First-principles data

Q: What does HSE06@PBE give for a sheet of GaTe (R3m) (3 layers) (remark: doubtful)?
A: The electron affinity is 3.90 eV.

Task: estimate the GGA-PBEsol result for the (11-20) face of NaNbO3 (R3c, #161) (5.5-Å-thick slab).
Answer: electron affinity 2.50 eV

Task: estimate the GGA-PBEsol result for the (110) face of CaHF (F-43m, #216) (9.5-Å-thick slab).
Answer: electron affinity 0.91 eV

Q: What does DFT-LDA give for the (001) face of karrooite (MgTi2O5) (15.2-Å-thick slab)?
A: The electron affinity is 4.40 eV.

Task: estimate the PBEsol+U result for the (100) surface of TiSiO4 (Cmmm) (12.6 Å film).
Answer: electron affinity 5.90 eV

Q: What does HSEsol give for the (11-20) face of NaAuTe (P6_3/mmc, #194) (9.4-Å-thick slab)?
A: The electron affinity is 3.06 eV.

Q: What does DFT-LDA give for the (001) surface of monoclinic ZrO2 (P21/c) (10.6 Å film)?
A: The electron affinity is 3.67 eV.
Measurements on ZrO2 (phase not stated) find an electron affinity of 2.4 eV.

Task: estimate the r2SCAN+rVV10 result for the (010) face of Sc2GeHfO7 (Cm, #8) (8.8-Å-thick slab).
Answer: electron affinity 2.57 eV

Task: estimate the DFT-LDA result for the (111) face of antifluorite Li2Te (14.9-Å-thick slab).
Answer: electron affinity 1.73 eV

Q: What does DFT-LDA give for a sheet of ScBiSb2Te6 (Pm) (1 layer) (remark: doubtful)?
A: The electron affinity is 4.60 eV.

Task: estimate the GGA-PBE result for a 2D sheet of CdTiBr5Cl.
Answer: electron affinity 5.61 eV

Task: estimate the GGA-PBE result for the (100) face of rutile (TiO2) (6.9-Å-thick slab).
Answer: electron affinity 5.64 eV
In the lab, TiO2 (rutile, P42/mnm) shows an electron affinity of 3.9 eV (approximate).

Task: estimate the PW91 result for the (10-10) face of Al2GaB3N3P3 (P31m, #157) (14.3-Å-thick slab).
Answer: electron affinity 3.60 eV

Task: estimate the GGA-PBEsol result for the (0001) surface of alpha-quartz SiO2 (P3121) (7.3 Å film).
Answer: electron affinity 4.87 eV
As measured, SiO2 (amorphous) has an electron affinity of 0.9 eV (298 K).

Q: What does GGA-PBEsol give for the (110) face of InP (16.6-Å-thick slab)?
A: The electron affinity is 4.21 eV.
As measured, it has an electron affinity of 4.51 eV ((110) face, photoemission ionisation energy less the band gap).

Task: estimate the HSE result for the (11-20) face of LiSbO3 (R-3, #148) (10.4-Å-thick slab).
Answer: electron affinity 4.61 eV

Task: estimate the GGA-PBE result for the (11-20) face of InAl4P5 (R3m, #160) (7.8-Å-thick slab).
Answer: electron affinity 4.29 eV

Q: What does PBE0@PBE give for the (010) surface of orthorhombic MgGeN2 (Pna21) (10.0 Å film)?
A: The electron affinity is 2.62 eV.

Task: estimate the r²SCAN result for the (001) face of Ge (slab thickness 4.3 Å, H-passivated).
Answer: electron affinity 2.99 eV

Q: What does r²SCAN give for the (11-20) face of WZ AlAs (16.0-Å-thick slab)?
A: The electron affinity is 3.75 eV.
When AlAs (F-43m) is measured, the electron affinity is 3.5 eV (300 K).

Task: estimate the rev-vdW-DF2 result for a 2D sheet of HfSnS4 (C2/m, #12) (N = 2 layers) (remark: doubtful: the k-points may have missed a band edge, or a crossing of bands).
Answer: electron affinity 6.45 eV

Task: estimate the HSE06@PBE result for the (010) face of cotunnite-type CaF2 (7.3-Å-thick slab).
Answer: electron affinity 1.12 eV

Task: estimate the HSE06@PBE result for a 2D sheet of Mo2S3Se (C2/m, #12) (N = 2 layers).
Answer: electron affinity 3.55 eV

Q: What does GGA-PBE give for the (010) face of GeSi2N4 (P2_1/m, #11) (6.0-Å-thick slab)?
A: The electron affinity is 4.61 eV.

Task: estimate the GGA-PBEsol result for the (100) surface of MgTaNbO6 (P42nm) (7.2 Å film).
Answer: electron affinity 5.43 eV

Q: What does GGA-PBEsol give for the (110) face of rock-salt RbBr (Fm-3m, #225) (9.7-Å-thick slab)?
A: The electron affinity is 1.69 eV.

Q: What does HSE give for the (0001) face of AgCu3O2 (R-3m, #166) (9.2-Å-thick slab)?
A: The electron affinity is 4.09 eV.

Q: What does GGA-PBE give for the (100) face of beta-Ga2O3 (C2/m, #12) (17.9-Å-thick slab)?
A: The electron affinity is 4.73 eV.
Measurements on the (100) surface of Ga2O3 (C2/m) find an electron affinity of 4 eV (single crystal, (100) face, photoemission spectroscopy).

Task: estimate the GGA-PBE result for the (11-20) face of Pb3Sn2S4Se (R3m, #160) (4.2-Å-thick slab).
Answer: electron affinity 3.22 eV

Task: estimate the BLYP result for the (110) face of β-GaN (8.0-Å-thick slab).
Answer: electron affinity 4.23 eV
Experiment gives GaN (P63mc) an electron affinity of 4.1 eV (n-type).

Q: What does r2SCAN+D4 give for the (11-20) face of BaAg2S2 (P-3m1, #164) (8.6-Å-thick slab)?
A: The electron affinity is 2.60 eV.

Task: estimate the vdW-DF-cx result for the (11-20) face of AlN (9.4-Å-thick slab).
Answer: electron affinity 2.88 eV
Experiment gives AlN (P63mc) an electron affinity of 1.9 eV.